DFT results

Within DFT-PBEsol, wurtzite AlAs (P6_3mc, hexagonal) is found to have a unit-cell edge length a of 4.008 Å, a c of 6.587 Å, a ρ of 3.692 g/cm³, a mean nearest-neighbor separation of 2.457 Å and a smallest interatomic separation of 2.457 Å. Experiment gives AlAs (phase not stated) a density of 3760 kg/m³ (4 K).

anatase-type SnO2 was studied in DFT-PBEsol, where its unit-cell edge length a equals 4.020 Å and its c equals 10.28 Å.

Within PBE+D3(BJ), SnPtTe4 (P2/m, monoclinic) is found to have a unit-cell edge length a of 5.379 Å, a unit-cell parameter b of 4.141 Å and a c of 7.267 Å.

Chlorine substituting for tellurium (Cl(Te)) (next to 1 Cd and 3 Mg) in MgCd3ZnTe5 (Cm, monoclinic) (1 in every 15 substituted) was studied in DFT-PBEsol, where its unit-cell edge length a equals 7.852 Å, its unit-cell parameter b equals 4.529 Å, its c equals 18.63 Å, its average nearest-neighbor distance at the 4-coordinate dopant site equals 2.802 Å and its volumetric strain based on volume per atom equals 0.136 %.

In substituting for Ge in Ge3Si3N8 (P-6) (1 in 6) was studied in DFT-PBEsol, where its unit-cell edge length a equals 7.957 Å, its c equals 3.023 Å, its average nearest-neighbor distance at the 4-coordinate dopant site equals 2.033 Å and its volumetric strain based on volume per atom equals 3.381 %.

Bismuth substituting for tantalum (Bi(Ta)) in TaMoSe4 (P-6m2, hexagonal) (1 in every 4 substituted) was studied in rev-vdW-DF2, where its unit-cell edge length a equals 3.441 Å, its c equals 12.98 Å, its average nearest-neighbor distance at the 6-coordinate dopant site equals 2.808 Å and its volumetric strain based on volume per atom equals 4.085 %.

Within DFT-PBE, selenium substituting for iodine (Se(I)) in a sheet of HfNI (1 in every 8 substituted) is found to have a unit-cell edge length a of 3.683 Å, a thickness between the outermost atoms of 7.110 Å, an average nearest-neighbor distance at the 12-coordinate dopant site of 3.345 Å and a relative variation of the area per atom of -1.749 %.

Within PBE+D3(BJ), ZrSnS2Se2 (Pm, monoclinic) is found to have a unit-cell edge length a of 5.888 Å, a unit-cell parameter b of 3.707 Å, a c of 6.530 Å, a ρ of 5.037 g/cm³, a mean nearest-neighbor separation of 2.588 Å and a conventional unit-cell parameter β of 92.10 °.

N substituting for O in ZnGa2O4 (I41/amd) (1 in 16) was studied in DFT-PBE, where its unit-cell edge length a equals 5.985 Å, its c equals 8.498 Å, its average nearest-neighbor distance at the 4-coordinate dopant site equals 2.007 Å and its volumetric strain based on volume per atom equals 0.386 %.

Within DFT-PBE, bct Sn (I4/mmm, tetragonal) is found to have a unit-cell edge length a of 3.555 Å, a c of 4.389 Å, a ρ of 7.106 g/cm³, a mean nearest-neighbor separation of 3.337 Å and a Sn–neighbour distance averaged over the 12 closest atoms of 3.410 Å. When it is measured, a = 3.182, c = 5.831 Å (diffraction). When Sn (β (white, body-centred tetragonal), I41/amd) is measured, the density is 7.29 g/cm³.

Tellurium substituting for arsenic (Te(As)) (site 1 of 6) in Ga7AlAs8 (Pm, monoclinic) (1 in every 16 substituted) was studied in DFT (r2SCAN), where its unit-cell edge length a equals 6.626 Å, its unit-cell parameter b equals 8.085 Å, its c equals 6.961 Å, its average nearest-neighbor distance at the 4-coordinate dopant site equals 2.696 Å and its volumetric strain based on volume per atom equals 2.381 %.

CsCdBr3 (P6_3/mmc, hexagonal) was studied in DFT (r2SCAN), where its unit-cell edge length a equals 7.754 Å, its c equals 6.764 Å, its ρ equals 4.573 g/cm³, its mean nearest-neighbor separation equals 3.009 Å and its smallest interatomic separation equals 2.792 Å. In the lab, CsCdBr3 (P63/mmc) shows a = 7.681, c = 6.726 Å and a density of 4.77 g/cm³ (hexagonal).

Within DFT-PBEsol, half-Heusler ScAuSn (F-43m, cubic) is found to have a unit-cell edge length a of 6.417 Å. In the lab, ScAuSn (F-43m) shows a = 6.422 Å (MgAgAs type, X-ray powder diffraction).

Lead substituting for bismuth (Pb(Bi)) (next to 1 Se and 5 Te) in BiSbSeTe2 (P1, triclinic) (1 in every 6 substituted) was studied in PBE+D3(BJ), where its unit-cell edge length a equals 4.224 Å, its unit-cell parameter b equals 7.346 Å, its c equals 10.28 Å, its average nearest-neighbor distance at the 6-coordinate dopant site equals 3.147 Å and its volumetric strain based on volume per atom equals -0.389 %.

Within DFT-PBEsol, W substituting for Mo in NbMoN2 (P-6m2) (1 in 9) is found to have a unit-cell edge length a of 2.891 Å, a c of 5.679 Å, an average nearest-neighbor distance at the 6-coordinate dopant site of 2.154 Å and a volumetric strain based on volume per atom of 0.065 %.

CrFeO3 (R-3, rhombohedral) was studied in DFT-PBEsol, where its unit-cell edge length a equals 4.956 Å and its c equals 13.53 Å.

Y3Sc5N8 (Pmm2) was studied in DFT-PBEsol, where its unit-cell edge length a equals 3.260 Å, its unit-cell parameter b equals 9.269 Å and its c equals 6.540 Å.

Niobium substituting for tungsten (Nb(W)) in WMoO6 (P4cc, tetragonal) (1 in every 4 substituted) was studied in DFT-PBEsol, where its unit-cell edge length a equals 5.323 Å, its c equals 7.953 Å, its average nearest-neighbor distance at the 5-coordinate dopant site equals 1.926 Å and its volumetric strain based on volume per atom equals 4.558 %.

Within DFT (r2SCAN), In3GaN4 (Cm, monoclinic) is found to have a unit-cell edge length a of 11.20 Å, a unit-cell parameter b of 6.916 Å, a c of 8.191 Å, a ρ of 6.733 g/cm³, a mean nearest-neighbor separation of 2.043 Å and a conventional unit-cell parameter β of 133.0 °.

FeNi2ZnAl2 (Pm, monoclinic) was studied in DFT-PBE, where its unit-cell edge length a equals 6.359 Å, its unit-cell parameter b equals 2.941 Å, its c equals 8.098 Å, its ρ equals 6.736 g/cm³, its mean nearest-neighbor separation equals 2.474 Å and its conventional unit-cell parameter β equals 107.7 °.

Within DFT (LDA), gallium substituting for tin (Ga(Sn)) in TiSnO4 (I-4m2, tetragonal) (1 in every 5 substituted) is found to have a unit-cell edge length a of 3.783 Å, a c of 10.23 Å, an average nearest-neighbor distance at the 6-coordinate dopant site of 2.042 Å and a volumetric strain based on volume per atom of -1.633 %.

Within DFT-PBEsol, TiTaRu2 (P4/mmm) is found to have a unit-cell edge length a of 3.067 Å and a c of 6.280 Å.

Within DFT-PBEsol, Sc2ZnO4 (Fd-3m, cubic) is found to have a unit-cell edge length a of 8.711 Å, a ρ of 4.408 g/cm³, a mean nearest-neighbor separation of 2.043 Å and a Zn–neighbour distance averaged over the 4 closest atoms of 2.018 Å.

Tin substituting for gallium (Sn(Ga)) (4-fold site) in beta-Ga2O3 (C2/m, monoclinic) (dopant: Sn, 12.5%) was studied in DFT (r2SCAN), where its unit-cell edge length a equals 12.43 Å, its unit-cell parameter b equals 3.084 Å, its c equals 6.006 Å, its average nearest-neighbor distance at the 4-coordinate dopant site equals 2.017 Å and its volumetric strain based on volume per atom equals 5.169 %.